First-principles data

- CdBiO2Cl, two-dimensional structure: GLLB-SC calculated band gap 5.31 eV
- double perovskite Ba2YNbO6: r²SCAN0 calculated band gap 5.50 eV; vs experiment: band gap = 3.8 eV (powder, diffuse reflectance)
- monoclinic Sn4S2SeTe (space group C2/m): GGA-PBE calculated band gap 0.00 eV
- cubic Ca3AsSb (space group Pm-3m), -1.2% uniaxial deformation along [110]: PBE+D3(BJ) calculated band gap 0.47 eV
- ZB InAs, under uniaxial strain of +1.5% in the [111] direction, other dimensions fixed: AM05 calculated band gap 0.00 eV; vs experiment: unstrained InAs (sphalerite, F-43m): band gap = 0.36 eV (at Γ)
- YGe2SbTe5 (space group P3m1), +1.5% biaxial strain in the (0001) plane: HSE06@PBE calculated band gap 0.71 eV
- orthorhombic perovskite SrZrO3 (space group Pnma): DFT-LDA calculated band gap 3.71 eV
- PbCdF4 (space group P4/mmm): DFT-LDA calculated band gap 2.73 eV
- monoclinic Pb6SeS5 (space group C2/m), biaxially strained by -1.5% in the (010) plane: DFT-LDA calculated band gap 0.00 eV
- monoclinic cadmium zinc telluride (Cd5Zn3Te8) (space group Cm): PBE+D3 calculated band gap 0.86 eV
- Mo2S3Te, two-dimensional structure: GGA-PBEsol calculated band gap 1.48 eV
- tetragonal titanium oxide (TiO2) (space group P4_2/mnm), lattice parameters set to SnO2 values: HSE calculated band gap 2.79 eV; vs experiment: unstrained TiO2 (rutile, P42/mnm): band gap = 3.03 eV
- cubic nickel mercury carbide (Ni3HgC) (space group Pm-3m): r²SCAN calculated band gap 0.00 eV
- monoclinic SnGeSiO6 (space group P2): HSE06@PBE calculated band gap 4.75 eV
- monoclinic tantalum niobium chromium carbide (Ta4NbCr3C4) (space group Pm): GGA-PBEsol calculated band gap 0.00 eV
- cubic ZnTe, biaxially strained by -3% in the (110) plane: GW (G0W0 from PBE) calculated band gap 1.98 eV; vs experiment: unstrained ZnTe (cubic, F-43m): band gap = 2.26 eV (300 K)
- niobium molybdenum telluride (NbMoTe4), two-dimensional structure, in-plane strain: +1%, biaxial: GGA-PBEsol calculated band gap 0.00 eV
- TiSnS4 (space group I-4m2): r²SCAN calculated band gap 0.67 eV
- rhombohedral indium aluminum oxide (InAlO3) (space group R3c): PBE0@PBE calculated band gap 4.75 eV
- tetragonal Zn2STe (space group P-4m2), biaxially strained by -2.25% in the (110) plane: GLLB-SC calculated band gap 1.69 eV; vs experiment: unstrained ZnS0.5Te0.5 (alloy): band gap = 2.36 eV
- α-Ti (space group P6_3/mmc), +2.25% uniaxial deformation along [0001]: r²SCAN calculated band gap 0.00 eV; vs experiment: unstrained Ti (P63/mmc): band gap = 0 eV (a metal, no gap)
- tetragonal hafnium titanium zirconium oxide (HfTiZr2O8) (space group I-42m), biaxially strained by -0.75% in the (110) plane: GGA-PBE calculated band gap 3.35 eV
- triclinic Te4Se5 (space group P1), P1-ordered, unlike-pair fraction 44%: PBE+D3 (remark: doubtful: the gap is so narrow that the bands may be crossed or inverted) calculated band gap 0.06 eV
- YAlO3 (space group R-3c): HSE06@PBE calculated band gap 7.04 eV
- high quartz (SiO2), (0001) biaxial strain, ε_∥ = -2.4%, ε_⊥ = 0: HSE06+D3(BJ) calculated band gap 7.64 eV; vs experiment: unstrained SiO2 (phase not stated): band gap = 9.0 eV (indirect)
- monoclinic indium gallium selenide (InGa3Se4) (space group Cm), biaxially strained by -1.6% in the (100) plane: HSE06@PBE calculated band gap 1.82 eV
- rhombohedral thallium bismuth sulfide (TlBiS2) (space group R-3m): HSE06@PBE calculated band gap 0.87 eV; vs experiment: band gap = 0.4 eV
- TaPtS3Se, sheet, -1% biaxial strain in its plane: GGA-PBE calculated band gap 0.00 eV
- orthorhombic barium tantalum oxide (Ba2Ta2O7) (space group Imma), biaxially strained by +0.75% in the (010) plane: HSE06@PBE calculated band gap 4.81 eV
- beta-CrPO4: HSEsol (remark: not the ground state) calculated band gap 3.44 eV
- linzhiite (FeSi2), +0.75% uniaxial deformation along [100]: LAK calculated band gap 0.00 eV; vs experiment: unstrained FeSi2 (orthorhombic β, Cmce): band gap = 0.85 eV (298 K, direct)
- Ge2In2S5, two-dimensional structure: WC calculated band gap 0.65 eV